Simulation summary

Mo2SSe3 (Cm), at 0.5 GPa | vdW-DF2 | volume 22.9 Å³/atom
Hf7Co6 (R-3m) | MACE-MPA-0 (machine-learned potential) | volume 15.9 Å³/atom
SnWS2Se2 (C2/m) | r²SCAN+rVV10 | volume 23.2 Å³/atom
TaNb3Pd2Si4 (Cm) | PET-OMat-S (machine-learned potential) | volume 15.5 Å³/atom
ReWCr10 (P-1), biaxially strained by +1% in the (001) plane | HSEsol | volume 11.8 Å³/atom
WMn2Ge (P4/mmm), biaxially strained by +1.5% in the (001) plane | SCAN | volume 12.6 Å³/atom
SrAuO2 (R-3m) | r²SCAN | volume 19.9 Å³/atom
SnSiTe3 (P-31m), biaxially strained by -0.75% in the (0001) plane | rev-vdW-DF2 | volume 30.9 Å³/atom
YScO4 (Cm) | PBEsol | volume 11.6 Å³/atom
C8H14O6Se2 (P-1) | PBEsol+D3 | volume 8.6 Å³/atom
Sn2GeS6 (R-3), at 1 gigapascals | r²SCAN+rVV10 | volume 21.2 Å³/atom
ScIn3AlN5 (Imm2), biaxially strained by +3% in the (001) plane | r²SCAN+SOC | volume 14.4 Å³/atom
MgHf2Pt4Zn (R-3m) | r²SCAN | volume 16.6 Å³/atom
Ca4Ir2TiPtN4 (Fmmm) | PBEsol | volume 15.9 Å³/atom
UPd2Al3 (P6/mmm) | HSE06 (remark: not the ground state) | volume 17.8 Å³/atom
Sc2Hf2CoIrCu2 (P-4m2), biaxially strained by +4.5% in the (100) plane | PET-OMat-S (machine-learned potential) | volume 17.5 Å³/atom
TiNiZn5 (P4/mmm), biaxially strained by +1.6% in the (001) plane | PBEsol | volume 14.4 Å³/atom
Rb2CuAuCl2Br4 (I4/mmm), at 1.5 gigapascals | SevenNet-l3i5 (machine-learned potential) | volume 29.1 Å³/atom
rock-salt CaS (Fm-3m) | SCAN | volume 23.1 Å³/atom [measured: volume = 23.03 Å³/atom (diffraction)]
Nb5CN4 (R-3m), at 6 gigapascals | r²SCAN | volume 10.7 Å³/atom
Sn2Si2SbPAs2 (C2) | PET-OMAD-S (machine-learned potential) | volume 24.3 Å³/atom
CuZnS2O8 (C2/m), +2.25% biaxial strain in the (001) plane | HSE06 | volume 11.7 Å³/atom
Au2CdGeTe4 (Amm2) | r²SCAN | volume 31.8 Å³/atom
Sn3Ti3C4Ge2 (P3m1), at 1 gigapascals | r²SCAN | volume 17.2 Å³/atom
Co5Pt2Ni (R3m) | EAM (force field) | volume 12.1 Å³/atom
C2Cl4N3P (Cmcm), at 8 gigapascals | r²SCAN+D3(BJ)-ATM | volume 15.1 Å³/atom
GeH2I2 (C2/m) | rVV10 (remark: doubtful: it relaxed to a cell whose proportions differ from the given one's by over 8%) | volume 27.1 Å³/atom
V6CSe2 (C2/m) | PET-OMat-S (machine-learned potential) | volume 13.2 Å³/atom
AuCl3 (P21/c), at 0.5 gigapascals | PET-MAD-S 1.6+D3(BJ) (machine-learned potential) | volume 24.7 Å³/atom [measured: AuCl3 (P21/c) at ambient pressure: volume = 26.81 Å³/atom (diffraction)]
MgGa2SiN4 (I-42m) | PBEsol | volume 11.0 Å³/atom
Au12Zn3Cu (Im-3m), biaxially strained by -1.2% in the (001) plane | PBEsol | volume 16.3 Å³/atom
HgAsSb (P3m1), biaxially strained by +1% in the (0001) plane | mBEEF | volume 26.1 Å³/atom